When In₇GaSe₅S₃ (P3m1) is calculated with GW (G0W0@r²SCAN), the theoretical max. energy gap near E_F is 1.330 eV and the theoretical ε(lowest unoccupied) − ε(highest occupied) is 1.330 eV. When a neutral oxygen interstitial in Fe₂P₂O₇ (P2₁/c) (44 atoms per supercell) is calculated with PBEsol (remark: doubtful), the theoretical max. energy gap near E_F is 0.269 eV. We ran PBE0 on neutral antisite yttrium on the indium sublattice in Y₈CoIn₃ (P6₃mc) (24 atoms per supercell) and found that its theoretical max. energy gap near E_F is 0.403 eV and its theoretical ε(lowest unoccupied) − ε(highest occupied) is 0.403 eV. When a cobalt-on-tantalum substitution in cubic KTaO₃ (site fraction 1/8) is calculated with PBEsol0 (remark: doubtful: the moment doesn't fit the electron count, so bands are partly filled on this k-mesh), the theoretical max. energy gap near E_F is 0.590 eV, the theoretical ε(lowest unoccupied) − ε(highest occupied) is 0.000 eV, the net spin magnetic moment per cell is 3.5 μ_B and the largest on-site spin moment is 2.249 μ_B. Experimentally, undoped KTaO3 (Pm-3m) has a band gap of 3.55 eV (295 K, spectroscopic ellipsometry). When Mg₃V₂O₈ (R3̄m) is calculated with HSE06, the theoretical max. energy gap near E_F is 4.978 eV and the theoretical ε(lowest unoccupied) − ε(highest occupied) is 4.978 eV. Experimentally, Mg3V2O8 (Cmce) has an optical gap of 3.85 eV (fundamental absorption boundary, optical absorption). We ran HSE06 on a neutral antimony vacancy defect (9-fold site) in K₂NaInSb₂ (Cmce) (24 atoms per supercell) and found that its theoretical max. energy gap near E_F is 0.396 eV, its theoretical ε(lowest unoccupied) − ε(highest occupied) is 0.279 eV, its net spin magnetic moment per cell is 1 μ_B and its largest on-site spin moment is 0.104 μ_B. We ran DD-RSH-CAM on a tellurium-on-selenium substitution (site 6 of 6) in Ga₃AlSe₃S (P3m1) (site fraction 1/18) and found that its theoretical max. energy gap near E_F is 2.159 eV and its theoretical ε(lowest unoccupied) − ε(highest occupied) is 2.159 eV. When an antimony-on-tellurium substitution (site 1 of 4) in CuGa₅Te₈ (C2) (site fraction 1/24) is calculated with HSE06 (remark: doubtful: the k-mesh, or the interpolation on it, may be too coarse), the theoretical max. energy gap near E_F is 0.814 eV. When a neutral lanthanum vacancy defect in LaLuCu₂O₂Se₂ (P4mm) (32 atoms per supercell) is calculated with r²SCAN, the theoretical max. energy gap near E_F is 1.598 eV and the theoretical ε(lowest unoccupied) − ε(highest occupied) is 0.000 eV. We ran r²SCAN0 on MgCd₂Zn₃Te₆ (Cm) and found that its theoretical max. energy gap near E_F is 2.913 eV and its theoretical ε(lowest unoccupied) − ε(highest occupied) is 2.913 eV. When a neutral antimony vacancy defect (next to 2 Al and 2 Ga) in Ga₄Al₃Sb₇ (R3) (28 atoms per supercell) is calculated with HSE06, the theoretical max. energy gap near E_F is 0.457 eV and the theoretical ε(lowest unoccupied) − ε(highest occupied) is 0.000 eV. We ran HSE06 on Pt substituting for V in Zn3V2O8 (Cmce) (1 in 4) and found that its theoretical max. energy gap near E_F is 2.179 eV, its theoretical ε(lowest unoccupied) − ε(highest occupied) is 2.179 eV, its net spin magnetic moment per cell is 1 μ_B and its largest on-site spin moment is 0.375 μ_B. When undoped Zn3V2O8 (Cmce) is measured, the band gap is 2.96 eV (powder, UV-vis absorption edge with integrating sphere). When InRhF₆ (R3̄) is calculated with HSE06, the theoretical max. energy gap near E_F is 4.004 eV and the theoretical ε(lowest unoccupied) − ε(highest occupied) is 4.004 eV. When GaAl₆P₂As₅ (R3m) is calculated with LDA, the theoretical max. energy gap near E_F is 1.230 eV and the theoretical ε(lowest unoccupied) − ε(highest occupied) is 1.230 eV. We ran PBEsol on an oxygen-on-nitrogen substitution (site 6 of 6) in Sc₃GaAl₂N₆ (P3m1) (site fraction 1/18) and found that its theoretical max. energy gap near E_F is 2.295 eV and its theoretical ε(lowest unoccupied) − ε(highest occupied) is 0.000 eV. We ran r²SCAN on SnGe5Te6 (Cm) and found that its theoretical max. energy gap near E_F is 0.577 eV and its theoretical ε(lowest unoccupied) − ε(highest occupied) is 0.577 eV. When a selenium-on-germanium substitution in ilmenite-type MgGeO₃ (R3̄) (site fraction 1/8) is calculated with WC, the theoretical max. energy gap near E_F is 2.737 eV and the theoretical ε(lowest unoccupied) − ε(highest occupied) is 2.737 eV. When undoped MgGeO3 (Pbca) is measured, the optical gap is 5.68 eV (polycrystal, 295 K, diffuse reflectance). We ran HSE06 on LiTl₂FeF₆ (Fm3̄m) and found that its theoretical max. energy gap near E_F is 3.460 eV, its theoretical ε(lowest unoccupied) − ε(highest occupied) is 3.460 eV and its largest on-site spin moment is 4.268 μ_B. When a selenium-on-sulfur substitution in CsRbS₂ (Imm2) (4.17% Se doping) is calculated with r²SCAN, the theoretical max. energy gap near E_F is 2.011 eV and the theoretical ε(lowest unoccupied) − ε(highest occupied) is 2.011 eV. When Ba₂ZnO₃ (C2/c) is calculated with HSE06, the theoretical max. energy gap near E_F is 4.441 eV and the theoretical ε(lowest unoccupied) − ε(highest occupied) is 4.441 eV. When Hf substituting for Zn in ZnSnSb2 (I-42d) (1 in 8) is calculated with HSE06, the theoretical max. energy gap near E_F is 0.303 eV and the theoretical ε(lowest unoccupied) − ε(highest occupied) is 0.000 eV. As measured, undoped ZnSnSb2 (chalcopyrite, I-42d) has a band gap of 0.4 eV (298 K). When a neutral fluorine vacancy defect (site 4 of 6) in K₂AsHF₆ (P1) (30 atoms per supercell) is calculated with HSE06, the theoretical max. energy gap near E_F is 3.190 eV, the theoretical ε(lowest unoccupied) − ε(highest occupied) is 2.250 eV, the net spin magnetic moment per cell is 1 μ_B and the largest on-site spin moment is 0.164 μ_B. We ran r²SCAN on Na₂Ga₂GeSe₆ (Fdd2) and found that its theoretical max. energy gap near E_F is 2.323 eV and its theoretical ε(lowest unoccupied) − ε(highest occupied) is 2.323 eV. When neutral antisite arsenic on the antimony sublattice (next to 4 Al) in InAl₃AsSb₃ (Pm) (32 atoms per supercell) is calculated with r²SCAN+D4, the theoretical max. energy gap near E_F is 0.579 eV and the theoretical ε(lowest unoccupied) − ε(highest occupied) is 0.579 eV. We ran HSE06 on a neutral Bi vacancy (site 2 of 3) in MgBi4O8 (P-1) (26-atom cell) and found that its theoretical max. energy gap near E_F is 0.307 eV and its theoretical ε(lowest unoccupied) − ε(highest occupied) is 0.000 eV. When a neutral scandium interstitial in BaScCuTe₃ (Cmcm) (36 atoms per supercell) is calculated with r²SCAN (remark: doubtful: the moment doesn't fit the electron count, so bands are partly filled on this k-mesh), the theoretical max. energy gap near E_F is 0.240 eV and the theoretical ε(lowest unoccupied) − ε(highest occupied) is 0.000 eV. We ran AM05 on neutral antisite germanium on the arsenic sublattice (next to 3 Ge) in Na₂BeGeAs₂ (P3m1) (54 atoms per supercell) and found that its theoretical max. energy gap near E_F is 0.659 eV and its theoretical ε(lowest unoccupied) − ε(highest occupied) is 0.000 eV. We ran HSE06+D3(BJ) on a silicon-on-antimony substitution in tetradymite-type Sb₂SeTe₂ (site fraction 1/14) (remark: doubtful) and found that its theoretical max. energy gap near E_F is 0.342 eV and its theoretical ε(lowest unoccupied) − ε(highest occupied) is 0.000 eV. In experiments on undoped Sb2SeTe2 (R-3m), the band gap is 0.34 eV (296 K, optical transmission). We ran LDA on CuInGeO₄ (Cc) and found that its theoretical max. energy gap near E_F is 0.208 eV and its theoretical ε(lowest unoccupied) − ε(highest occupied) is 0.208 eV. When a hafnium-on-copper substitution in chalcopyrite CuGaS₂ (site fraction 1/8) is calculated with DD-RSH-CAM (remark: doubtful: the moment doesn't fit the electron count, so bands are partly filled on this k-mesh), the theoretical max. energy gap near E_F is 1.872 eV, the theoretical ε(lowest unoccupied) − ε(highest occupied) is 0.000 eV, the net spin magnetic moment per cell is 0.750 μ_B and the largest on-site spin moment is 0.472 μ_B. When undoped CuGaS2 (chalcopyrite, I-42d) is measured, the band gap is 2.43 eV (300 K). We ran r²SCAN on Au substituting for Si in 3C-SiC (F-43m) (1 in 27) (remark: doubtful) and found that its theoretical max. energy gap near E_F is 0.703 eV. As measured, undoped SiC (β, sphalerite, F-43m) has a band gap of 2.3 eV (298 K). When neutral antisite tin on the bromine sublattice (2-fold site) in SnBr₂ (P6₃/m) (36 atoms per supercell) is calculated with r²SCAN+rVV10, the theoretical max. energy gap near E_F is 1.202 eV and the theoretical ε(lowest unoccupied) − ε(highest occupied) is 0.551 eV. Experiment gives undoped SnBr2 (Pnma) a band gap of 3.5 eV (single crystal, 300 K, optical absorption).